{"formula": "(001)-oriented TaPd2 surface", "sg": "#139", "case": "film thickness 12.5 Å", "xc": "HSE06", "density of states N(E) averaged over approximately EF ± 0.2 eV [states/eV per atom]": 0.406}
{"formula": "Mg2Zn2S3Te", "sg": "Cm", "xc": "r2SCAN+rVV10", "remark": "doubtful", "harmonic mean of the directional hole effective masses [mₑ]": 0.466}
{"formula": "W2Se3Te", "sg": "Pm", "case": "sheet, 2 layers", "xc": "LDA", "remark": "doubtful", "electron work function [eV]": 5.45}
{"formula": "Al5N3As2", "sg": "C2", "xc": "PET-OMat-S+D3(BJ) (machine-learned potential)", "formation energy from the elements [eV/atom]": -0.85}
{"formula": "Rh2CoSe6", "sg": "C2/m", "xc": "HSE06", "density of states N(E) averaged over approximately EF ± 0.2 eV [states/eV per atom]": 0.185}
{"formula": "(110)-oriented LaYGa2 surface", "sg": "#123", "case": "film thickness 5.1 Å", "xc": "HSE06", "remark": "doubtful: it includes the strain energy of another functional's geometry", "surface energy γ [J/m2]": 0.97}
{"formula": "NbOBrI2", "sg": "C2", "case": "neutral I vacancy (site 1 of 2), 30-atom cell", "xc": "PBE0", "computed electronic gap between occupied and empty levels [eV]": 1.704, "total magnetic moment per cell [Bohr magnetons]": 1}
{"formula": "TlIn4I5", "sg": "#71", "case": "neutral I vacancy (site 1 of 3), 30-atom supercell, elemental reference states", "xc": "HSE06", "remark": "doubtful: it includes the strain energy of another functional's geometry", "defect formation energy [eV]": 2.68}
{"formula": "TiPdSi", "sg": "Pnma", "case": "Nb substituting for Ti, 1 in 8", "xc": "PBEsol", "substitutional energy [eV]": 0.46}
{"formula": "Ge2Sb4Se3Te5", "sg": "#8", "case": "I at the Se position (next to 3 Sb), 1 in every 9 substituted", "xc": "r2SCAN+rVV10", "computed electronic gap between occupied and empty levels [eV]": 0.000}
{"formula": "Pb5Sn2Se2Te5", "sg": "#8", "case": "Li at the Pb position (site 2 of 5), 1 in every 15 substituted", "xc": "PBEsol", "computed largest energy gap near the Fermi level [eV]": 0.339, "computed electronic gap between occupied and empty levels [eV]": 0.000}
{"formula": "wolframite-type scandium tantalate", "case": "Ni at the Sc position, 1 in every 8 substituted", "xc": "PBEsol", "total magnetic moment per cell [Bohr magnetons]": 1, "largest atomic spin magnetic moment [Bohr magnetons]": 0.753}
{"formula": "W2NiB2", "sg": "Immm", "case": "(010) surface, 9.1 Å film", "xc": "r2SCAN", "density of states N(E) averaged over approximately EF ± 0.2 eV [states/eV per atom]": 0.326}
{"formula": "VCu3O6", "sg": "Cmc21", "case": "(100) surface, 7.9 Å film", "xc": "HSE06", "magnetic moment per atom [μ_B/atom]": 0.20}
{"formula": "(110)-oriented TaMn2Ge surface", "sg": "#225", "case": "film thickness 8.3 Å", "xc": "r2SCAN", "magnetic moment per atom [μ_B/atom]": 1.39}
{"formula": "Hf2CrIr", "sg": "#123", "xc": "r2SCAN", "volume [Å³ per atom]": 17.0}
{"formula": "(100)-oriented Ag2CdSiS4 surface", "sg": "#121", "case": "film thickness 11.0 Å", "lab value": "bulk Ag2CdSiS4 (Pmn21): band gap = 2.56 eV (powder, diffuse reflectance)", "xc": "HSE12", "computed Eg^dir [eV]": 2.529}
{"formula": "ZrTi7Au2Ag2", "sg": "#107", "xc": "EAM (force field)", "remark": "doubtful: it relaxed to a cell whose proportions differ from the given one's by over 8%", "B0 [GPa]": 105}
{"formula": "(11-20)-oriented TaMo2CN2 surface", "sg": "#187", "case": "film thickness 7.2 Å", "xc": "HSE06", "electron work function [eV]": 4.58}
{"formula": "Ga2In8As3PSb6", "sg": "#6", "xc": "PBEsol", "formation energy from the elements [eV/atom]": -0.10}
{"formula": "(010)-oriented In3Al2N2P3 surface", "sg": "#44", "case": "film thickness 3.8 Å", "xc": "PBEsol", "VBM depth below vacuum [eV]": 4.72}
{"formula": "CsScS2", "sg": "#194", "xc": "r2SCAN+rVV10", "volume [Å³ per atom]": 25.4}
{"formula": "W2CrS4Se2", "sg": "#156", "case": "neutral S vacancy (site 3 of 4), 36-atom supercell, elemental reference states", "xc": "LDA", "remark": "doubtful: it includes the strain energy of another functional's geometry", "defect formation energy [eV]": 4.08}
{"formula": "strontium gallate", "sg": "#122", "case": "neutral Sr vacancy, 28-atom supercell, elemental reference states", "xc": "LDA", "remark": "doubtful: it includes the strain energy of another functional's geometry", "defect formation energy [eV]": 9.66}
{"formula": "Pd3Au8", "sg": "C2/m", "case": "(100) surface, 8.6 Å film", "xc": "HSE06", "electron work function [eV]": 5.13}
{"formula": "Cu", "sg": "Fm-3m", "case": "Sb substituting for Cu, 1 in 27", "xc": "AM05", "remark": "doubtful", "density of states N(E) averaged over approximately EF ± 0.4 eV [states/eV per atom]": 0.324}
{"formula": "Mn4RhCo3", "sg": "#139", "xc": "HSE06", "remark": "doubtful: it includes the strain energy of another functional's geometry", "formation energy from the elements [eV/atom]": -0.09}
{"formula": "CdHg2Te3", "sg": "#25", "case": "neutral Hg interstitial, 24-atom supercell, elemental reference states", "xc": "r2SCAN+SOC", "remark": "doubtful: it includes the strain energy of another functional's geometry", "defect formation energy [eV]": 1.37}
{"formula": "Ti3Ru4Al", "sg": "Pmmm", "case": "neutral Ti vacancy (14-fold site), 32-atom cell, from the pure elements", "xc": "BEEF-vdW", "remark": "doubtful: it includes the strain energy of another functional's geometry", "defect formation energy [eV]": 4.40}
{"formula": "(100)-oriented YAgS2 surface", "sg": "#10", "case": "film thickness 13.0 Å", "xc": "HSE06", "VBM depth below vacuum [eV]": 5.50}
{"formula": "PuRh3", "sg": "#166", "xc": "PBEsol+D3(BJ)", "remark": "doubtful: a missing or small moment may come from starting with too little spin, or none", "density of states N(E) averaged over approximately EF ± 0.4 eV [states/eV per atom]": 3.356}
{"formula": "B3N2P", "sg": "C222", "xc": "HSE06", "lattice parameter a [Å]": 3.944, "b-axis length [Å]": 11.78, "unit-cell parameter c [Å]": 3.946}